{"formula": "calcium magnesium silicide (CaMgSi)", "sg": "Pnma, orthorhombic", "case": "(001) face, film 12.4 angstroms in thickness", "xc": "HSE06", "remark": "doubtful: the step to a band edge, which was taken from another method's bands, may not hold here", "computed lowest direct band-gap energy E_dir [eV]": 0.554, "observed": "bulk CaMgSi (Pnma): band gap 0.26 eV (photoemission)"}
{"formula": "Bi4Te2Se(11-20)", "sg": "R-3m, rhombohedral", "case": "film 8.8 angstroms in thickness", "xc": "PBEsol", "work function [eV]": 4.06}
{"formula": "LiMg2Pt", "sg": "Fm-3m", "case": "neutral Pt vacancy, 32-atom cell, from the pure elements", "xc": "optB88-vdW", "remark": "doubtful: it includes the strain energy of another functional's geometry", "defect formation energy [eV]": 2.95}
{"formula": "MoReS2Te2", "sg": "Imm2", "xc": "PBEsol", "volume [Å^3/atom]": 21.3}